DFT results

Task: estimate the rVV10 result for C10H8BrN3O2 (space group P21/m, monoclinic).
Answer: volume 10.5 Å3/atom
Experimentally, it has a volume of 11.20 Å³/atom (250 K, diffraction).

Q: What does mBEEF give for Cs2MoBr5I (space group I4mm) (on the lattice of Rb2MoBr5I)?
A: The largest single-site spin moment (m_max) is 1.772 μ_B.

Task: estimate the DFT (PBEsol) result for zinc-blende aluminum arsenide (space group F-43m, cubic) ((001) in-plane biaxial strain of -2%) (remark: without LO-TO splitting).
Answer: maximum zone-center phonon frequency (no LO-TO splitting) 365 cm^-1
Measurements on unstrained AlAs (zinc blende, F-43m) find a highest zone-centre phonon of 363 cm⁻¹ (Raman).

Q: What does mTASK give for Ba2SrZr2SnO9 (space group P-3m1, trigonal)?
A: The conduction-band effective mass is 0.86 mₑ.

Task: estimate the DFT (PBEsol) result for KBaAs (space group P-62m, hexagonal) (cell parameters taken from KBaSb).
Answer: direction-averaged hole mass mh (harmonic mean) 0.227 mₑ, elastic stiffness c11 12.70 GPa, elastic stiffness c12 24.60 GPa, elastic stiffness c13 3.97 GPa and elastic stiffness c33 33.24 GPa

Task: estimate the MS2 result for SnGe3Se4 (space group Pmmm, orthorhombic) (remark: doubtful: it includes the strain energy of another functional's geometry).
Answer: enthalpy of formation -0.20 eV per atom

Q: What does Stillinger-Weber (force field) give for HgCd4S2Te3 (space group R3m, rhombohedral)?
A: The volume is 30.0 Å3/atom.

Q: What does rVV10 give for C12H10Cl2HgN2O4 (space group P-1, triclinic) (ε_biax = -4.5% in the (001) plane, all other strains zero) (remark: doubtful)?
A: The direction-averaged hole mass mh (harmonic mean) is 2.727 mₑ.

Task: estimate the DFT (PBEsol) result for W2CoIrSi2 (space group R-3m, rhombohedral) (cell parameters taken from W2CoNiSi2).
Answer: theoretical band-gap energy 0.00 eV

Q: What does r2SCAN meta-GGA give for Ta4Os2NiPdSn4 (space group I-4, tetragonal) ((001) in-plane biaxial strain of -1.5%)?
A: The volume is 19.1 Å3/atom.

Task: estimate the EAM (force field) result for Au2Ag3 (space group P2/m, monoclinic).
Answer: elastic Debye temperature θD 201.6 K

Q: What does PBEsol+DMFT give for Ru4Al (space group I4/m, tetragonal)?
A: The maximum long-time d-shell magnetic moment in the paramagnetic phase is 0.175 μ_B, the maximum equal-time d-shell moment is 1.567 μ_B and the mass enhancement factor is 1.248.

Q: What does HSE12s give for CaVCrB6 (space group Imm2, orthorhombic) ((001) in-plane biaxial strain of -1.6%)?
A: The theoretical band-gap energy is 0.00 eV.

Task: estimate the PET-OMAD-S+D3(BJ) (machine-learned potential) result for C10H9NO2 (space group P21, monoclinic) (4 GPa).
Answer: lowest optical phonon frequency at Γ (imaginary shown as negative) 42.28 cm^-1

Task: estimate the DFT-LDA result for TaFe2B (space group Cmcm, orthorhombic).
Answer: density of electronic states g(E) within roughly 0.4 eV on either side of the Fermi level 0.833 states/eV per atom, spin polarization near the Fermi level -21.80 % and largest single-site spin moment (m_max) 1.327 μ_B

Q: What does DFT (PBEsol) give for wurtzite mercury sulfide (space group P63mc, hexagonal) (remark: doubtful)?
A: The enthalpy of formation is -0.22 eV per atom.
In experiments on HgS (phase not stated), the formation enthalpy is -13.9 kcal/mol (298 K).